Y2Ti2O7 (Cmc21) / r2SCAN / bulk modulus B0 158 GPa [measured: Y2Ti2O7 (Fd-3m): bulk modulus 204 GPa (high-pressure X-ray diffraction)]